cobalt hydroxide fluoride (space group R3m, no. 160) | r2SCAN+U+rVV10 | atomic volume 10.2 Å³/atom
Ca4Au3Bi (space group I4/mmm, no. 139) | r²SCAN | atomic volume 25.3 Å³/atom
SrPt2Zn3 (space group P6/mmm, no. 191) | r²SCAN | atomic volume 18.4 Å³/atom
HfSe2S (space group P2_1/m, no. 11) | r2SCAN+rVV10 | atomic volume 22.3 Å³/atom
monoclinic zinc orthoborate | r²SCAN | atomic volume 11.1 Å³/atom [expt.: volume = 11.16 Å³/atom (diffraction)]
CsRbTl2Cl4 (space group P2/m, no. 10) | r2SCAN+rVV10 | atomic volume 35.1 Å³/atom
Na2HfGeSe4 (space group P2/m, no. 10) | r²SCAN | atomic volume 23.4 Å³/atom
CuAuSe2S2 (space group P2_1/m, no. 11) | r²SCAN | atomic volume 21.3 Å³/atom